With MS2, we obtain for SnSiO4 [F-43m, cubic] a calculated E_gap of 3.38 eV.
With PET-MAD-S 1.6+D3(BJ) (machine-learned potential), we obtain for GeSSe [P3m1, trigonal] a cell volume per atom of 21.2 Å3/atom.
Calculations on FeCuP2O7 [C2, monoclinic] with MACE-MPA-0 (machine-learned potential) (remark: without LO-TO splitting) yield a highest phonon wavenumber at q = 0 (without LO–TO splitting) of 1048 1/cm.
With PBE, we obtain for Ti2SnSr3O9 [P4/mmm, tetragonal] a heat of formation of -2.80 eV atom⁻¹.
Calculations on Pb2LuAsS6 [P4/mmm, tetragonal] with r2SCAN yield a D_calc of 5.776 g/cm^3, a mean nearest-neighbor separation of 2.598 Å, an a of 4.969 Å, a c-axis length of 9.976 Å and a first-shell ⟨d⟩ at the S site of 2.462 Å.
Calculations on MoWS3Te [P3m1, trigonal] with r2SCAN+rVV10 (remark: doubtful: it includes the strain energy of another functional's geometry) yield a heat of formation of -0.72 eV atom⁻¹.
With PW91, we obtain for an ultrathin sheet of germanium phosphide (+1.2% equibiaxial in-plane strain) an electron band mass of 0.28 m_e.
With PBE, we obtain for Pb3ZrTi2O9 [P4mm] a heat of formation of -2.34 eV atom⁻¹.
With PBE, we obtain for lanthanum niobate [P-4m2, tetragonal] (constrained to the YNbO4 lattice) a mean nearest-neighbor separation of 2.143 Å and a mean bond length between the La site and its 4 nearest neighbours of 2.274 Å.
With LDA, we obtain for AlSbP2I2 [P2/m, monoclinic] a DOS within ~0.2 eV of EF of 0.424 states/eV per atom.
Calculations on InMn2NaTe4 [I-42m, tetragonal] with PBE yield a cell volume per atom of 34.4 Å3/atom.
Calculations on CuAgCl2 [P3m1, trigonal] ((0001) in-plane biaxial strain of -1.2%) with PET-OMat-S (machine-learned potential) yield an E_strained − E_unstrained of 0.758 meV per atom and a mean in-plane stress (negative in compression) of -0.442 GPa.
With PET-OMat-S (machine-learned potential), we obtain for RbNbN2 [R-3m] a B0 of 118 GPa.
With HSEsol, we obtain for HfBa2S4 [I4/mmm, tetragonal] ((100) in-plane biaxial strain of +1.5%) a calculated E_gap of 1.62 eV.
Calculations on AlRuBi2O6 [R3, rhombohedral] (constrained to the Bi2RuScO6 lattice) with PBEsol yield a calculated E_gap of 0.00 eV.
Calculations on Ag2Li2Ta3NbO12 [R3] (+0.8% biaxial strain in the (0001) plane) with PBEsol yield an a of 5.382 Å, a c-axis length of 27.56 Å, a D_calc of 7.619 g/cm^3, a mean nearest-neighbor separation of 1.994 Å, a shortest bond length from Li to its first coordination sphere of 2.208 Å and a distance from Li to its farthest first-shell neighbor of 2.265 Å.
Experimentally, AlNaSi (P4/nmm) has a band gap of 0 eV (a metal, no gap). With rev-vdW-DF2, we obtain for AlNaSi [P4/nmm, tetragonal] a calculated E_gap of 0.00 eV.
Calculations on 2H-tungsten diselenide [P63/mmc, hexagonal] (-4.5% [0001] uniaxial strain) with GFN1-xTB (tight binding) yield an E_strained − E_unstrained of 12.15 meV per atom and a uniaxial tensile stress (negative in compression) of -5.283 GPa.
Calculations on SnGe3O8 [R-3, rhombohedral] with HSE06@PBE yield a calculated Eg^dir of 2.728 eV.
With HSE06@PBE, we obtain for AlBNP [P3m1, trigonal] ((0001) in-plane biaxial strain of +1%) a calculated E_gap of 2.08 eV.
Calculations on Y2In3AlN6 [Cm] with HSE06 yield a calculated E_gap of 1.41 eV.
When Cd2Ta2O7 (Fd-3m) is measured, the volume is 12.71 Å³/atom (diffraction). With MACE-MPA-0 (machine-learned potential), we obtain for cadmium pyrotantalate [Fd-3m, cubic] a cell volume per atom of 13.3 Å3/atom.
With MACE-MPA-0 (machine-learned potential), we obtain for LiZnC12 [P6/mmm] (remark: doubtful: it relaxed to a cell whose proportions differ from the given one's by over 8%) a cell volume per atom of 12.0 Å3/atom.
Calculations on HgLiP [F-43m, cubic] ((111) in-plane biaxial strain of +2%) with HSE06 (remark: doubtful: the gap is so narrow that the bands may be crossed or inverted) yield a calculated Eg^dir of 0.111 eV.
Calculations on SnCuBaO4 [I4mm, tetragonal] with revPBE yield a cell volume per atom of 14.6 Å3/atom.
With HSE03, we obtain for La2Mn2O7 [Fd-3m] (on the lattice of Y2Mn2O7) a calculated E_gap of 2.62 eV.
Experiment gives HfSe2 (P-3m1) a density of 7.46 g/cm³. With PBE, we obtain for hafnium diselenide [I-42d, tetragonal] a D_calc of 5.228 g/cm^3, a mean nearest-neighbor separation of 2.527 Å, an a of 6.266 Å, a c-axis length of 10.88 Å and a mean bond length between the Hf site and its 4 nearest neighbours of 2.527 Å.
Calculations on B2NSb [Amm2] with PBE+D3(BJ) yield a D_calc of 4.828 g/cm^3, a mean nearest-neighbor separation of 1.632 Å, an a of 2.876 Å, a cell length b of 6.505 Å, a c-axis length of 5.786 Å and a mean bond length between the Sb site and its 3 nearest neighbours of 2.150 Å.
With PBEsol, we obtain for Mn2P [P-62m] (spins ferromagnetic) (remark: doubtful: it includes the strain energy of another functional's geometry) a heat of formation of -0.58 eV atom⁻¹.
With LDA, we obtain for TiFeO3 [R3c] (+2.25% biaxial strain in the (0001) plane, other dimensions held) (remark: doubtful) a DOS within ~0.2 eV of EF of 0.456 states/eV per atom and a spin polarisation near the Fermi level of -100 %.
With PBEsol0, we obtain for scandium aluminate [R-3c, rhombohedral] (pressurized to 5 GPa) a calculated E_gap of 6.57 eV.
Calculations on CrHfNO [R3m, rhombohedral] with PBEsol yield a DOS within ~0.2 eV of EF of 0.417 states/eV per atom, a Fermi velocity averaged over the Fermi surface of 2.547 10⁵ m/s, a spin polarisation near the Fermi level of -95.72 % and a maximum atom-resolved spin moment of 1.133 Bohr magnetons.